| compound | symmetry | case | method | remark | result | experiment |
|---|---|---|---|---|---|---|
| KLiCu2Cl4 (001) | I222, orthorhombic | 8.0 Å thick | HISS | - | theoretical band gap 4.76 eV | - |
| TaNb2AsP2 | Imm2 | neutral Ta vacancy (next to 6 P), 48-atom cell | DFT-HSE06 | - | theoretical E_LUMO − E_HOMO 0.000 eV | - |
| Ti2Co3Ir3 | R-3m, rhombohedral | - | MACE-MPA-0 (machine-learned potential) | - | Voigt–Reuss–Hill shear modulus 117.0 GPa; Hill Young's modulus E_H 300.9 GPa; stiffness matrix element C11 424.8 GPa; stiffness matrix element C12 160.0 GPa; stiffness matrix element C13 127.5 GPa; stiffness matrix element C33 429.4 GPa | - |
| BaSrCrNbO6 | F-43m, cubic | - | PBEsol+U | not the ground state | highest spin magnetic moment among all atomic sites 2.475 μB | - |
| half-Heusler TiIrAs | F-43m | - | DFT-HSE06 | - | a-axis length 5.873 Å; crystal density 10.33 g/cc; average nearest-neighbor distance 2.543 Å; average nearest-neighbor distance around Ir (CN = 8) 2.543 Å | - |
| RhCu2 | P-3m1 | - | DFT-r2SCAN | - | theoretical band gap 0.00 eV | - |
| Ta2Mn3Ge | R-3m, rhombohedral | - | DFT-HSE06 | - | density of states N(E) averaged over approximately E_F ± 0.4 eV 0.373 states/eV per atom; spin polarization ratio near the Fermi energy 2.43 %; highest spin magnetic moment among all atomic sites 2.789 μB | - |
| ScInZnSe3 | Cmcm, orthorhombic | neutral In vacancy, 36-atom supercell, elemental reference states | WC | doubtful: it includes the strain energy of another functional's geometry | formation energy 0.83 eV | - |
| Ta3Nb2C2N3 | P3m1, trigonal | - | SOGGA11 | - | density of states N(E) averaged over approximately E_F ± 0.4 eV 0.448 states/eV per atom | - |
| CoSi (001) | P2_1/c, monoclinic | 9.0 Å thick | WC | - | theoretical band gap 0.00 eV | - |
| Ga4AlN2P3 (11-20) | R3m, rhombohedral | 7.2 Å thick | DFT-r2SCAN | - | average nearest-neighbor distance 2.055 Å; film thickness (nucleus to nucleus) 6.356 Å; closest atom–atom distance 1.802 Å | - |
| Ru3RhAl4 (110) | P4/mmm, tetragonal | 8.4 Å thick | DFT-r2SCAN | - | theoretical band gap 0.00 eV | - |
| Ag2SnSe3 | Fdd2, orthorhombic | neutral Se vacancy (site 1 of 3), supercell size: 24 atoms | DFT-PBEsol | - | mean outward displacement of first-shell atoms from the defect site 0.211 Å; greatest distance moved by any host atom 1.010 Å | - |
| V6CoPd | Pm-3, cubic | - | DFT-PBEsol | - | density of states N(E) averaged over approximately E_F ± 0.4 eV 1.237 states/eV per atom; alloy formation enthalpy from the Pm-3n parent compounds V3Co and V3Pd 14.43 meV/atom | - |
| Mg2Y | I4_1/amd, tetragonal | - | DFT-r2SCAN | - | density of states N(E) averaged over approximately E_F ± 0.4 eV 0.867 states/eV per atom | - |
| Co3PtNi2 | P3m1, trigonal | - | EAM (force field) | - | Voigt–Reuss–Hill shear modulus 61.61 GPa; Hill Young's modulus E_H 165.6 GPa; stiffness matrix element C11 275.1 GPa; stiffness matrix element C12 134.9 GPa; stiffness matrix element C13 116.0 GPa; stiffness matrix element C33 306.0 GPa | - |
| HfSnPt2S8 | Cm, monoclinic | - | GW (G0W0 from r2SCAN) | - | theoretical largest energy gap near the Fermi level 1.854 eV; theoretical E_LUMO − E_HOMO 1.854 eV | - |
| KLa2TaO6 | R3 | Mo substituting for Ta, 1 in 4 | DFT-PBEsol | - | theoretical largest energy gap near the Fermi level 2.358 eV; theoretical E_LUMO − E_HOMO 0.191 eV | - |
| CaZn3Al | I4mm | (100) surface, 4.2 Å film | DFT-PBEsol | - | vacuum work function 3.59 eV | - |
| D022 MoNi3 (100) | - | 5.3 Å thick | DFT-r2SCAN | - | surface energy γ 2.85 J/m² | - |
| AuAlSeS | Cm | - | r2SCAN+SOC | doubtful | electron band mass 0.31 m_e | - |
| Pd6CuAl2 (100) | Fmmm, orthorhombic | 6.0 Å thick | DFT-r2SCAN | doubtful | density of states N(E) averaged over approximately E_F ± 0.2 eV 0.361 states/eV per atom | - |
| CsAlH2 (100) | Cmcm, orthorhombic | 11.9 Å thick | DFT-HSE06 | - | theoretical minimum direct band gap 0.686 eV | - |
| Cu4Zn2Sn2SeS7 | Cm, monoclinic | mid pair | DFT-HSE06 | doubtful: the reference from which the result counts may be unsound | pair binding energy (negative = bound) 0.005 eV | - |
| Pt4NiAu (110) | P4/mmm, tetragonal | 7.8 Å thick | PET-OMat-S (machine-learned potential) | - | surface energy γ 1.77 J/m² | - |
| Y2Ni3ZnGa4 | P-4m2, tetragonal | neutral Zn-on-Ni antisite defect (4-fold site), supercell size: 30 atoms | PBEsol+DMFT | - | long-time d-shell moment in the paramagnet (maximum over sites) 0.083 μB; largest instantaneous d-shell magnetic moment 0.992 μB | - |
| InAlS3 | Cmc2_1, orthorhombic | - | MACE-MPA-0+D3(BJ) (machine-learned potential) | - | bulk modulus B_0 51 GPa | - |
| Rb2MnI6 | Fm-3m, cubic | - | PET-OMat-S (machine-learned potential) | - | enthalpy of formation -0.97 eV per atom | - |
| scheelite-type CaMoO4 | I4_1/a, tetragonal | Sr replacing Ca, 1 out of 4 | SCAN+rVV10 | - | theoretical largest energy gap near the Fermi level 3.854 eV; theoretical E_LUMO − E_HOMO 3.854 eV | undoped CaMoO4 (I41/a): band gap = 3.87 eV (powder, optical band gap) |
| PbSrHfS4 | Cmmm, orthorhombic | - | DFT-r2SCAN | doubtful | electron band mass 0.27 m_e | - |
| Cs2BaCdAs2 | P-4m2, tetragonal | - | DFT-r2SCAN | - | atomic volume 38.3 Å3/atom | - |
| Pb2CdSeTe2 | P3m1, trigonal | neutral Cd-on-Te antisite defect (next to 6 Pb), supercell size: 24 atoms | DFT-HSE06 | - | theoretical largest energy gap near the Fermi level 0.490 eV; theoretical E_LUMO − E_HOMO 0.000 eV | - |